YLuAl2O6 (space group P-3m1), +1% uniaxial strain along [1-100]
functional: DD-r2SCANH
calculated band gap: 6.51 eV

Rh6ZnPt (space group Cmmm)
functional: HSE03
average DOS within approximately ±0.2 eV of the Fermi level: 0.805 states/eV per atom

FeIr6Al (space group P4/mmm), 120° spiral spin structure
functional: DFT-PBEsol
remark: doubtful
total magnetic moment per atom: 0.00 μ_B/atom

WO2 (space group Fm-3m)
functional: DFT-r2SCAN
average volume per atom: 9.9 A^3/atom
expt.: WO2 (P21/c): volume = 11.09 Å³/atom (diffraction)

Rh7Li (space group Fm-3m)
functional: DFT-r2SCAN
Voigt-Reuss-Hill Poisson ratio ν_VRH: 0.269
v_L (polycrystal): 6.100 km s⁻¹
speed of sound (shear waves, polycrystal): 3.432 km s⁻¹
Debye temperature from elastic constants: 478.1 K

Ga2Al2PSb3 (space group P1)
functional: DFT-PBEsol
average volume per atom: 26.5 A^3/atom

TiAu4 (space group I4/m)
functional: DFT-PBEsol
remark: doubtful: the average over energy may be far from the value at the Fermi level itself, and can even change the other way
average DOS within approximately ±0.2 eV of the Fermi level: 0.685 states/eV per atom

CuAsS (space group Pbcn)
functional: PET-OMat-S (machine-learned potential)
Hill-averaged shear modulus G_H: 27.64 GPa
E_Hill: 72.92 GPa
Voigt-Reuss-Hill Poisson ratio ν_VRH: 0.319
v_L (polycrystal): 4.661 km s⁻¹
speed of sound (shear waves, polycrystal): 2.401 km s⁻¹
Debye temperature from elastic constants: 296.4 K

Ga2Si2O7 (space group C2/m)
functional: SevenNet-0 (machine-learned potential)
ΔE_f: -2.34 eV per atom

In3GaAl3P7 (space group R3m), (0001) plane strained biaxially by +2%
functional: GFN1-xTB (tight binding)
E_strain: 7.430 meV per atom
half-trace of the in-plane stress tensor (compression negative): 2.482 GPa

Sc4S (space group Cmce)
functional: SevenNet-0 (machine-learned potential)
wavenumber of the lowest-lying optical phonon at the Brillouin zone centre (negative if imaginary): 95.95 1/cm

Cu3Au-type PtNi3, [110], [001] shear strain component = +3.6%
functional: DFT (LDA)
total magnetic moment per atom: 0.54 μ_B/atom
expt.: unstrained PtNi3 (Cu3Au type (L1_2), ordered, Pm-3m): saturation moment per atom = 0.38 μB (annealed, ordered; extrapolated to 0 K)

LaI3, 2D form
functional: PBEsol+U
calculated minimum direct band gap: 2.069 eV

Ag3VSe4 (space group Imm2)
functional: DFT-PBEsol
total magnetic moment per atom: 0.06 μ_B/atom

Zr6MnAu (space group Fmmm)
functional: DFT-r2SCAN
average DOS within approximately ±0.4 eV of the Fermi level: 0.993 states/eV per atom

Sc2TaCo (space group Imm2), -1% biaxial strain in the (010) plane
functional: PET-OMAD-S (machine-learned potential)
E_strain: 2.499 meV per atom
half-trace of the in-plane stress tensor (compression negative): -2.300 GPa

Mg3Hg4Se7 (space group R3m), R3m ordering, 29% unlike pairs
functional: DFT-PBEsol
energy relative to the R3m ordering with 14% unlike pairs: 1.824 meV per atom

CoPdNi5 (space group Imm2)
functional: PBEsol+DMFT
long-time d-shell moment in the paramagnet (maximum over sites): 1.495 μ_B
highest instantaneous on-site magnetic moment of the d electrons: 1.841 μ_B
effective mass enhancement: 2.861

Ba2Bi2O5 (space group Ima2), (001) plane strained biaxially by -4.5%
functional: PET-OMat-S (machine-learned potential)
average volume per atom: 19.3 A^3/atom

PtSeO4 (space group Cmcm), at 7.5 GPa
functional: DFT-PBEsol
calculated band gap: 0.50 eV

TiAl2Pt (space group P4/mmm)
functional: DFT-PBEsol
average volume per atom: 14.8 A^3/atom

Ba2IrZnO6 (space group Fm-3m)
functional: PBEsol+SOC
remark: doubtful
average DOS within approximately ±0.2 eV of the Fermi level: 0.536 states/eV per atom
maximum local spin moment: 0.719 μ_B
largest single-atom μ_orb (magnitude): 0.072 μ_B

VCoGe (space group Pnma), +2% biaxial strain in the (100) plane, other dimensions held
functional: DFT-r2SCAN
remark: doubtful
E_strain: 14.52 meV per atom

Sc2MnCuGe4 (space group Amm2)
functional: SevenNet-l3i5 (machine-learned potential)
Hill-averaged shear modulus G_H: 23.04 GPa
E_Hill: 63.60 GPa
Voigt-Reuss-Hill Poisson ratio ν_VRH: 0.380
v_L (polycrystal): 4.331 km s⁻¹
speed of sound (shear waves, polycrystal): 1.903 km s⁻¹
Debye temperature from elastic constants: 252.4 K